{"formula": "Cd2GeTe4", "sg": "I-4", "xc": "r²SCAN+rVV10", "compression modulus [GPa]": 32}
{"formula": "SmIrIn2", "sg": "Cmcm", "case": "(010) surface", "xc": "RPBE", "RPBE ΔE_ads(*H) [eV]": -0.17, "E_ads of OH (RPBE) [eV]": -1.19, "RPBE ΔΔE_ads (H − OH) [eV]": 1.02}
{"formula": "Sc3HgN", "sg": "Pm-3m", "xc": "r²SCAN", "compression modulus [GPa]": 121}
{"formula": "Ruddlesden–Popper NaLaTiO4", "xc": "HSE06", "ΔE_f [eV per atom]": -3.1}
{"formula": "Sm3Cu3Sb4", "sg": "I-43d", "case": "interstitial Mg", "xc": "the study of a defect (r²SCAN, against HSE06's band edges)", "formation energy of the defect with the Fermi level at mid-gap, under growth conditions that favour it [eV]": 3.75, "ΔE_f of the interstitial (E_F at mid-gap, μ of the pure element) [eV]": 2.92}
{"formula": "Sr8ZnMn3Ge8O4S24", "sg": "I-4", "xc": "r²SCAN", "remark": "the magnetic order is undecided", "maximum local magnetic moment [μB]": 4.18, "J_s [T]": 0.05, "min(E_non-FM) − E_FM [meV per magnetic atom]": -8}
{"formula": "Al2TeSe2", "sg": "Cc", "xc": "r²SCAN", "modulus of rigidity [GPa]": 20, "elastic modulus [GPa]": 49}
{"formula": "CoC2N4H2", "sg": "Pnnm", "xc": "r²SCAN+rVV10", "remark": "the magnetic order is undecided", "total magnetic moment per atom [μB per atom]": 0.3}
{"formula": "CuZn2AlS4 (copper zinc aluminum sulfide)", "sg": "I-42m", "xc": "r²SCAN+rVV10", "ΔE_f [eV per atom]": -1.0}
{"formula": "LiIrAl2 intermetallic", "sg": "Fm-3m", "xc": "r²SCAN", "ρ [g cm⁻³]": 7.79, "energy above the convex hull of competing phases [meV atom⁻¹]": -29, "crystal binding energy relative to isolated atoms [eV per atom]": 4.75, "density of states at the Fermi level [per eV per atom]": 0.37}
{"formula": "LaWBO6", "sg": "P21", "xc": "r²SCAN+U", "V/N [Å3/atom]": 13}
{"formula": "Lu2CdS4 thiospinel", "xc": "DD-r²SCANH with spin-orbit coupling", "theoretical band-gap energy [eV]": 2.6, "measured": "band gap = 2.5 eV (powder, 300 K, optical)"}
{"formula": "LuSeBr", "sg": "Pmmn", "xc": "r²SCAN", "ε_∞ (r2SCAN)": 4.85}
{"formula": "Dy3Au3Bi4 intermetallic", "sg": "I-43d", "xc": "r²SCAN", "remark": "4f levels left out", "theoretical band-gap energy [eV]": 0.5}
{"formula": "Ge5Si11", "sg": "P1", "case": "interstitial lithium atom (Li_i)", "xc": "r²SCAN", "V(host + one Li atom) − V(host) [Å3]": 4.2, "total magnetic moment of the cell with one extra Li atom relative to the pristine cell [μB]": 0.00}
{"formula": "Rb3NaNb4(PO4)8", "sg": "P1", "case": "no spin", "xc": "HSE06", "ΔE_f [eV per atom]": -2.5}